Within HSE06, the Au1 Ba1 S3 Sc1(010) surface (P21/m) (3.9 Å thick) is found to have a theoretical lowest direct bandgap of 3.776 eV.
C1 Sc4 Se3 (Cmmm) was studied in SG4, where its theoretical bandgap equals 0.00 eV.
Ag replacing Fe (Ag_Fe) in Fe1 La2 Li1 O6 (R-3) (1 of 4 replaced) was studied in HSE06 (remark: not the ground state), where its theoretical largest spacing between adjacent energy levels near the Fermi level equals 2.599 eV, its theoretical energy gap between occupied and unoccupied states equals 2.599 eV, its net magnetic moment of the simulation cell (spin only) equals 9 μB and its highest spin moment of any atom equals 2.722 μB.
Within HSE06, Co3 Ga1 Sc2 (P63/mmc) (remark: doubtful: the cells may be in different spin or electronic states, so their differences needn't come from the stated change) is found to have a volume per atom of 13.8 A^3/atom.
Within vdW-DF-C09, the (010) surface of KAuCdS2 (P2/c) (5.3 Å film) is found to have an electron affinity (EA) of 2.71 eV.
Within PBEsol, the Ca2 Na3 O6 Ta1(001) surface (Fddd) (9.8 Å thick) is found to have a theoretical lowest direct bandgap of 2.818 eV.
Within HSEsol, the Al1 Au2 Zr1(110) surface (Fm-3m) (9.3 Å thick) is found to have a density of electronic states g(E) within roughly 0.2 eV on either side of the Fermi level of 0.492 states/eV per atom.
Within LDA, Al7 As3 P4 (C2) is found to have a theoretical largest spacing between adjacent energy levels near the Fermi level of 1.371 eV and a theoretical energy gap between occupied and unoccupied states of 1.371 eV.
The (11-20) facet of calcium nitride bromide (Ca2NBr) (R-3m) (7.3 Å thick) was studied in LDA, where its theoretical lowest direct bandgap equals 1.217 eV.
K1 Mn1 Sb1 (P4/nmm) was studied in SCAN+rVV10 (remark: not the ground state), where its theoretical bandgap equals 0.00 eV.
Within HSE06, scandium sesquitelluride (Sc2Te3) (C2/c) is found to have a volume per atom of 30.1 A^3/atom. Measurements on Sc2Te3 (Fddd) find a volume of 29.41 Å³/atom (298 K, diffraction).
the Co1 Ga1 Ge1(110) surface (F-43m) (5.9 Å thick) was studied in PET-OMat-S (machine-learned potential), where its surface energy σ equals 1.11 J/m2.
The (100) facet of zinc diphosphide (ZnP2) (Pna21) (9.2 Å thick) was studied in HISS, where its ionization potential (IP) equals 5.60 eV.
A neutral Ge vacancy defect (Vac_Ge) in Ge2 S1 Se3 Y6 (P-1) (supercell of 36 atoms) was studied in r2SCAN, where its density of electronic states g(E) within roughly 0.4 eV on either side of the Fermi level equals 0.338 states/eV per atom.
Within r2SCAN+rVV10, Ga4B2N4AsP (Cm) is found to have a volume per atom of 11.8 A^3/atom.
Cd2ZnSeTe2 (Cm) was studied in Stillinger-Weber (force field), where its volume per atom equals 29.9 A^3/atom.
Within r2SCAN, Zn replacing Ir (Zn_Ir) (next to 1 Cr and 11 Ir) in Cr1 Ir8 (I4/mmm) (1 of 24 replaced) is found to have a density of electronic states g(E) within roughly 0.4 eV on either side of the Fermi level of 0.863 states/eV per atom.
Within r2SCAN, the Cr1 Cs1 Se2(11-20) surface (R-3m) (3.9 Å thick) is found to have a WF of 3.33 eV.
the In1 Sn1(110) surface (I41/amd) (5.1 Å thick) was studied in BEEF-vdW (remark: doubtful: it includes the strain energy of another functional's geometry), where its surface energy σ equals 0.35 J/m2.
VRh2Ga (P4/mmm) was studied in MS-B86bl, where its density of electronic states g(E) within roughly 0.4 eV on either side of the Fermi level equals 0.636 states/eV per atom.
Within LDA, Bi substituting for Mn in Cs2MnSnTe4 (P-1) (1 in 4) (remark: doubtful: the moment doesn't fit the electron count, so bands are partly filled on this k-mesh) is found to have a net magnetic moment of the simulation cell (spin only) of 14.17 μB and a highest spin moment of any atom of 4.647 μB.
Within r2SCAN, a neutral Au self-interstitial (Au_i) in Au2 Ni3 Sn2 (R-3m) (supercell of 28 atoms) is found to have a largest atomic shift in the host crystal of 0.408 Å.
Neutral Se on the W site (Se_W) in S2 Se2 Ta1 W1 (P3m1) (supercell of 24 atoms) was studied in r2SCAN+rVV10, where its density of electronic states g(E) within roughly 0.4 eV on either side of the Fermi level equals 0.440 states/eV per atom.
PtCo2NiGe4 (Pm) was studied in LDA (remark: doubtful: it includes the strain energy of another functional's geometry), where its energy of mixing ΔE_mix (reference states: PtNi3Ge4 and PtCo3Ge4, both in space group Pm) equals -2.082 meV per atom.
Within SevenNet-0 (machine-learned potential), Ag3 Cu1 O8 Sc4 (Imm2) is found to have a formation energy per atom of -2.34 eV/atom.
Within HSE03, I3 K2 Rb1 (P-3m1) is found to have a theoretical lowest direct bandgap of 4.627 eV and a harmonic average of the effective mass of holes over crystal directions of 1.155 m_e.
Within PBEsol, Mg2STe (I-42d) is found to have a compression modulus of 46 GPa.
Within r2SCAN+rVV10, the CaAl2Si2-type BaMg2As2(11-20) surface (8.9 Å thick) is found to have a surface energy σ of 0.86 J/m2.
Ca1 Fe3 La1 O9 Sr1 (P3m1) was studied in PBEsol (remark: doubtful: the cell and its end members may not have kept one structure), where its energy of mixing ΔE_mix (reference states: Sr2LaFe3O9 and Ca2LaFe3O9, both in space group P-3m1) equals 1.023 meV per atom.
Within PBEsol, Sb replacing P (Sb_P) in tricopper phosphide (Cu3P) (P63cm) (1 of 6 replaced) is found to have an energy of substitution of 1.26 eV.
Within LDA, the Al1 In4 Mg5(110) surface (P4/mmm) (9.0 Å thick) is found to have a theoretical bandgap of 0.00 eV.
Hf4 Se5 Te3 (Pm) was studied in TM, where its density of electronic states g(E) within roughly 0.4 eV on either side of the Fermi level equals 0.148 states/eV per atom.